Simulation summary

## Mg2Zn4Se3Te3 [P3m1], neutral Mg interstitial, 36-atom cell
PBEsol results
calculated largest gap near EF: 0.365 eV
calculated energy separation between the highest filled and lowest empty states: 0.365 eV

## HfTiO4 [Pc], neutral Hf-on-Ti antisite, 24-atom cell
HSE06 results
calculated largest gap near EF: 4.906 eV
calculated energy separation between the highest filled and lowest empty states: 4.906 eV
experiment: HfTiO4 (orthorhombic, Pbcn): optical gap = 3.42 eV (film, as deposited, indirect allowed transition, XPS Hf:Ti 0.48:0.52, optical absorption)

## PbSi2C3 [P63mc]
AM05 results
calculated largest gap near EF: 0.466 eV
calculated energy separation between the highest filled and lowest empty states: 0.466 eV

## molybdenite (molybdenum disulphide) [P6_3/mmc, no. 194], ε_biaxial = +3.6%, strain plane (0001)
PBE results
calculated largest gap near EF: 0.417 eV
calculated energy separation between the highest filled and lowest empty states: 0.417 eV

## Zn2SSe [R3m]
HSE06@PBE results
calculated largest gap near EF: 2.520 eV
calculated energy separation between the highest filled and lowest empty states: 2.520 eV

## B1 aluminum nitride, S substituting for N, sublattice concentration 1/27
LDA results
calculated largest gap near EF: 3.535 eV
calculated energy separation between the highest filled and lowest empty states: 0.000 eV
experiment: undoped AlN (phase not stated): band gap = 6.2 eV (298 K, second group's measurement, ±0.1 eV, optical absorption)

## Hf3SSe5 [P3m1, no. 156]
PBE+D3(BJ) results
calculated largest gap near EF: 0.276 eV
calculated energy separation between the highest filled and lowest empty states: 0.276 eV

## InAl3AsPSb2 [Pmm2, no. 25], neutral Al-on-In antisite defect, 32-site supercell
LDA results
calculated largest gap near EF: 0.484 eV
calculated energy separation between the highest filled and lowest empty states: 0.484 eV

## YInO3 [R32], P substituting for O (site 1 of 2), 1 in 18
r2SCAN results
remark: doubtful
calculated largest gap near EF: 0.716 eV
experiment: undoped YInO3 (P63cm): band gap = 3.8 eV (powder, diffuse reflectance edge)

## RbLiTa2O6 [Pmm2, no. 25], F substituting for O (next to 2 Ta), F doping level: 16.7%
PBEsol results
calculated largest gap near EF: 2.123 eV
calculated energy separation between the highest filled and lowest empty states: 0.000 eV

## Mg2TiGeO6 [R3, no. 146], neutral Ge-on-Mg antisite defect (site 1 of 2), 40-site supercell
r2SCAN results
calculated largest gap near EF: 2.082 eV
calculated energy separation between the highest filled and lowest empty states: 1.485 eV

## Zr3GeO8 [I-42m, no. 121], neutral Ge-on-Zr antisite defect (8-fold site), 24-site supercell
HSE06@PBE results
calculated largest gap near EF: 3.643 eV
calculated energy separation between the highest filled and lowest empty states: 3.643 eV

## ordered Hf0.75Zr0.25O2 [I-42m, no. 121]
optB88-vdW results
calculated largest gap near EF: 4.407 eV
calculated energy separation between the highest filled and lowest empty states: 4.407 eV

## ZrSn2S6, P substituting for S (next to 1 Sn and 2 Zr) in a sheet, 8.33% P
PBEsol results
remark: doubtful
calculated largest gap near EF: 0.343 eV

## tungstenite (tungsten disulfide) [P6_3/mmc, no. 194], Br substituting for S, doped with 6.25% bromine and biaxially strained by +2.4% in the (0001) plane
LDA results
calculated largest gap near EF: 0.430 eV
calculated energy separation between the highest filled and lowest empty states: 0.000 eV
experiment: undoped WS2 (layer-type, P63/mmc): band gap = 1.35 eV

## zinc metagermanate ilmenite, Mg substituting for Zn, sublattice concentration 1/8
PBE results
calculated largest gap near EF: 2.250 eV
calculated energy separation between the highest filled and lowest empty states: 2.250 eV

## CsCl-type CsBr [Pm-3m]
PBE+D3(BJ) results
calculated largest gap near EF: 4.631 eV
calculated energy separation between the highest filled and lowest empty states: 4.631 eV
experiment: band gap = 7.3 eV

## Sn2ZnO3 [P2_1/m, no. 11]
PBE0@PBE results
calculated largest gap near EF: 1.913 eV
calculated energy separation between the highest filled and lowest empty states: 1.913 eV

## ordered W0.5Mo0.5Te2 [P-3m1, no. 164]
HSE06@PBE results
calculated largest gap near EF: 1.112 eV
calculated energy separation between the highest filled and lowest empty states: 1.112 eV

## tetragonal STO [I4/mcm, no. 140]
PBE0 results
calculated largest gap near EF: 4.215 eV
calculated energy separation between the highest filled and lowest empty states: 4.215 eV
experiment: band gap = 3.22 eV (perovskite, single crystal, 8 K, photoluminescence)

## BiIn2GaO6 [R3, no. 146], neutral Bi-on-In antisite defect (site 1 of 2), 30-site supercell
HSE06@PBE results
calculated largest gap near EF: 2.841 eV
calculated energy separation between the highest filled and lowest empty states: 2.841 eV

## zinc-blende gallium phosphide [F-43m, no. 216], Si substituting for P, sublattice concentration 1/16
PBE results
calculated largest gap near EF: 1.326 eV
calculated energy separation between the highest filled and lowest empty states: 0.000 eV
experiment: undoped GaP (F-43m): band gap = 2.24 eV (300 K)

## α-lead(II) oxide [P4/nmm, no. 129], neutral Pb vacancy, 32-site supercell
PBE results
calculated largest gap near EF: 1.290 eV
calculated energy separation between the highest filled and lowest empty states: 0.000 eV
experiment: undoped PbO (litharge (α, tetragonal), P4/nmm): band gap = 1.9 eV

## Al3GaO6 [R3], Pb substituting for Al (site 2 of 3), 1 in 12
RPBE+D3 results
calculated largest gap near EF: 2.011 eV
calculated energy separation between the highest filled and lowest empty states: 0.075 eV
experiment: Al3GaO6 (alloy, R-3c): band gap = 7.88 eV (film, XPS energy-loss onset)